* body-centered tetragonal indium metal, -0.8% strain applied along the [110] axis: vdW-DF2 computed bandgap energy 0.00 eV [observed: unstrained In (I4/mmm): band gap 0 eV (a metal, no gap)]
* Cu2Sc2STe3 (C2): DFT-HSE06 computed bandgap energy 0.43 eV
* K2O (potassium monoxide) (P4_2/mnm): N12 computed bandgap energy 0.74 eV
* Ca2Pt3Cu (R-3m): DFT-HSE06 computed bandgap energy 0.00 eV
* Cs2AuCl (Fm-3m): DFT-HSE06 computed bandgap energy 3.83 eV
* Y2InBiO7 (Ama2): DFT-HSE06 computed bandgap energy 2.80 eV
* InGaAl3P5 (Imm2): HISS computed bandgap energy 2.53 eV
* RbNaZn2P2 (P-3m1): LDA (VWN) computed bandgap energy 0.66 eV
* NaLi2P (Fm-3m): DFT-r2SCAN computed bandgap energy 1.95 eV
* Mg2CdZnS4 (R3m): DFT-HSE06 computed bandgap energy 2.06 eV
* BaCaNi (P2_1/m), -1% strain applied along the [100] axis: DFT-HSE06 computed bandgap energy 0.00 eV
* B2 caesium iodide, at 2 GPa: DFT (LDA) computed bandgap energy 3.56 eV [observed: CsI (Pm-3m) at ambient pressure: band gap 6.2 eV]
* TaVW2 (Imm2), fixed TaNbW2 cell: DFT-HSE06 computed bandgap energy 0.00 eV
* CuHg2AlSe4 (I-42m): DFT-HSE06 computed bandgap energy 0.85 eV
* CaBi2SnO6 (R3), +0.5% uniaxial strain along [11-20]: DFT-PBEsol computed bandgap energy 3.00 eV
* Pt2Te2SeS (Pm): r²SCAN+SOC computed bandgap energy 0.00 eV
* Al5PAsSb3 (Imm2), at 1 GPa: GW (G₀W₀@PBEsol) computed bandgap energy 1.53 eV
* D022 VPt3, +0.75% strain applied along the [110] axis: DFT-r2SCAN computed bandgap energy 0.00 eV
* ZrAgPdAl (F-43m): DFT-PBEsol computed bandgap energy 0.00 eV
* CaBr2 (calcium dibromide) (Fm-3m): RS-DDH computed bandgap energy 6.11 eV
* NiAl (nickel monoaluminide) (Cmcm): DFT-r2SCAN computed bandgap energy 0.00 eV [observed: NiAl (CsCl structure, Pm-3m): band gap 0 eV (metallic, no gap)]
* cubic iron disulphide, at 5 GPa: DFT-HSE06 computed bandgap energy 2.21 eV
* Al2B3N5 (I-4m2): DFT-HSE06 computed bandgap energy 3.77 eV
* Cd3Zn2Se4Te (Imm2): optPBE-vdW computed bandgap energy 0.21 eV